compound  space group  system  expt.  functional  theoretical band gap [eV]
ordered PtGe<sub>0.5</sub>Si<sub>0.5</sub>  Pmc2<sub>1</sub>, orthorhombic  uniaxial [100] strain of -1.6%  -  GGA-PBEsol  0.00
ordered Hf<sub>0.5</sub>Zr<sub>0.5</sub>SiO<sub>4</sub>  Amm2, orthorhombic  -  -  GW (G0W0@PBE)  4.63
V<sub>2</sub>MoNbSe<sub>8</sub>  Pmmm, orthorhombic  -  -  r²SCAN  0.00
HfO<sub>2</sub>  Pca2<sub>1</sub>, orthorhombic  ε<sub>biax</sub> = -1.2% in the (001) plane  HfO2 (phase not stated): band gap 6.0 eV (gate oxide)  HSE06@PBE  6.20
SnF<sub>4</sub>  I4/mmm, tetragonal  -  -  HSE06@PBE  5.53
Tl2O3  R-3c  -  Tl2O3 (avicennite, Ia-3): band gap 1.6 eV  HSE03  0.00
SnSrN<sub>2</sub>  P4/nmm, tetragonal  20 GPa  -  optB88-vdW  0.93
Pd2HgAg  C2/m  +2% biaxial strain in the (010) plane, other dimensions held  -  r²SCAN  0.00
AlGa<sub>3</sub>In<sub>3</sub>As<sub>7</sub>  R3m, rhombohedral  with the lattice vectors of In<sub>3</sub>Ga<sub>3</sub>AlSb<sub>7</sub>  -  PBE+D3(BJ)  0.00
PbAuYMg  F-43m, cubic  -  -  LDA  0.00
Hf<sub>5</sub>Ge<sub>3</sub>  P6<sub>3</sub>/mcm, hexagonal  ε<sub>biax</sub> = -1.5% in the (10-10) plane  unstrained Hf5Ge3 (P63/mcm): band gap 0 eV (metallic, no gap)  AM05  0.00
ordered Sn<sub>1.5</sub>Ge<sub>1.5</sub>N<sub>4</sub>  R3, rhombohedral  -  -  HSE06@PBE  1.44
Zn3TlPAs2  P-6m2  +0.5% biaxial strain in the (0001) plane  -  r²SCAN  0.00
HScO<sub>2</sub>  Pa-3, cubic  -  -  LAK  4.67
ordered In<sub>0.75</sub>Ga<sub>0.25</sub>Te<sub>0.25</sub>Se<sub>0.75</sub>  P3m1, trigonal  uniaxial [1-100] strain of -3.6%  -  LDA  0.00
AgNiAu<sub>2</sub>  F-43m, cubic  -  -  GGA-PBEsol  0.00
ordered Ni<sub>2</sub>Si<sub>0.5</sub>Ge<sub>0.5</sub>O<sub>4</sub>  F-43m, cubic  -  -  mBJ  3.80
MgCoGeO4  Imma  -  -  HSE  3.28
BaSrHf2O6  P4/mmm  -  -  HSE06@PBE  5.47
Sn<sub>4</sub>InAgAu<sub>2</sub>  P2/m, monoclinic  with the lattice vectors of Au<sub>2</sub>CuInSn<sub>4</sub>  -  LAK  0.00
ordered Ca<sub>3</sub>Si<sub>0.5</sub>Ge<sub>0.5</sub>O  Imm2, orthorhombic  -  Ca3Si0.5Ge0.5O (alloy, Pnma): band gap 0.84 eV (diffuse reflectance)  GGA-PBE  0.15
ordered Na<sub>0.25</sub>Li<sub>0.75</sub>Ta<sub>0.5</sub>Nb<sub>0.5</sub>O<sub>3</sub>  Cm, monoclinic  -  -  PBE0@PBE  6.26
InCd<sub>2</sub>YO<sub>5</sub>  P6<sub>3</sub>/mmc, hexagonal  -  -  mBJ  2.70
zincblende ZnS  F-43m, cubic  -  band gap 3.6 eV (sphalerite, at Γ)  BLYP  1.77